formula	space group	functional	average volume per atom [Å³ per atom]	observed
TaW2Os	P4/nmm	revTPSS	15.8	-
V8GeSi9As6	Cm	r2SCAN	14.2	-
CaNd6N7	R-3	r2SCAN	16.9	-
CsScO(CN2)	P4/nmm	r²SCAN+rVV10	19.5	-
zinc sulfide	R3m	r2SCAN	19.6	volume 19.78 Å³/atom (diffraction)
NaLiGd2Si4N8	Pca2_1	HSE06	11.5	-
cubic perovskite AgNiF3	-	r2SCAN	12.2	-
HoCd2NbO6	P21	r2SCAN	12.7	-